{"formula": "SnCuBa", "sg": "P-6m2", "case": "cell parameters taken from BaAuSn", "xc": "DFT (r2SCAN)", "ρ_0λ within the basal plane [10⁻¹⁶ Ω m²]": 26.45, "ρλ along the c-axis [10⁻¹⁶ Ω m²]": 13.97}
{"formula": "CaMgO2 (calcium magnesium oxide)", "sg": "Pmmn", "case": "+2.4% biaxial strain parallel to (001)", "xc": "DFT (PBEsol)", "average volume per atom [Å3/atom]": 11.9}
{"formula": "ordered Mg0.2Hg0.4Cd0.4S", "sg": "Imm2", "xc": "PET-OMAD-S (machine-learned potential)", "Voigt–Reuss–Hill shear modulus [GPa]": 15.74, "E_Hill [GPa]": 43.33, "VRH Poisson's ratio": 0.376, "longitudinal sound velocity v_l (polycrystalline) [km s⁻¹]": 3.799, "transverse sound velocity v_t of the polycrystalline aggregate [km s⁻¹]": 1.692, "Debye temperature from elastic wave velocities [K]": 195.8}
{"formula": "WTiS2Te2", "sg": "P-6m2", "case": "-1% [11-20] uniaxial strain", "xc": "r²SCAN+rVV10", "mean ε_trans [%]": 0.235}
{"formula": "BaAlBSnO6", "sg": "R3", "xc": "DFT (r2SCAN)", "ρ_calc [g/cc]": 4.621, "nearest-neighbor distance averaged over all atoms [Å]": 1.698, "a [Å]": 5.183, "unit-cell parameter c [Å]": 18.07, "mean bond length at the B site for 3-fold coordination [Å]": 1.402, "mean bond length at the Al site for 3-fold coordination [Å]": 1.697}
{"formula": "ZnSiN2 (zinc silicon nitride)", "sg": "R3m", "xc": "PET-OMat-S+D3(BJ) (machine-learned potential)", "C44 [GPa]": 75.59, "VRH Poisson's ratio": 0.274, "longitudinal sound velocity v_l (polycrystalline) [km s⁻¹]": 7.861, "transverse sound velocity v_t of the polycrystalline aggregate [km s⁻¹]": 4.386, "Debye temperature from elastic wave velocities [K]": 664.1}
{"formula": "Ni3Sn2Pb", "sg": "R32", "xc": "hybrid DFT (HSE06)", "electronic DOS in a window of about ±0.4 eV centered on the Fermi energy [states/eV per atom]": 0.393}
{"formula": "alpha-Ti", "sg": "P63/mmc", "case": "-2.4% uniaxial strain along [1-100]", "expt.": "unstrained Ti (P63/mmc): volume = 17.64 Å³/atom (diffraction)", "xc": "DFT (r2SCAN)", "average volume per atom [Å3/atom]": 17.1}